{"compound": "ScCu3Ga2O6", "space_group": "P-3m1", "method": "PBEsol", "shear modulus (Hill average) [GPa]": 54.51, "Young's modulus (Hill average) [GPa]": 146.7, "elastic constant C11 [GPa]": 223.4, "elastic constant C12 [GPa]": 82.99, "elastic constant C13 [GPa]": 109.6}
{"compound": "HgMnSe2", "space_group": "R3m", "method": "r2SCAN", "remark": "not the ground state", "density [g/cm³]": 6.221, "mean distance to the nearest neighbour [Å]": 2.594, "lattice constant a [Å]": 4.283, "lattice constant c [Å]": 41.67, "mean distance from the Mn site to its 4 nearest neighbours [Å]": 2.575}
{"compound": "Pt7Cu", "space_group": "Fm-3m", "method": "PBEsol", "remark": "without LO-TO splitting", "highest zone-center phonon frequency [cm-1]": 212}
{"compound": "NbWCr2", "space_group": "Fm-3m", "method": "PBEsol", "volume [Å³/atom]": 13.8}
{"compound": "RuIn3", "space_group": "P4_2/mnm", "system": "+2.4% biaxial strain in the (110) plane", "lab value": "unstrained RuIn3 (P42/mnm): a = 7.003, c = 7.247 Å (diffraction)", "method": "r2SCAN", "lattice constant a [Å]": 7.054, "lattice constant c [Å]": 7.473, "density [g/cm³]": 7.963, "mean distance to the nearest neighbour [Å]": 2.693, "shortest distance from In to its first shell of neighbours [Å]": 2.624, "longest distance from In to its first shell of neighbours [Å]": 2.821}
{"compound": "Cs2GeF2Cl4", "space_group": "I4/mmm", "system": "at 3 GPa", "method": "AM05", "theoretical smallest direct gap [eV]": 2.706}
{"compound": "KRb2P", "space_group": "Fm-3m", "method": "AM05", "theoretical band gap [eV]": 0.54}
{"compound": "LaInO3", "space_group": "P63/mmc", "system": "+2.4% biaxial strain in the (0001) plane", "lab value": "unstrained LaInO3 (Pnma): volume 13.97 Å³/atom (295 K, diffraction)", "method": "PET-OMat-S (machine-learned potential)", "volume [Å³/atom]": 16.4}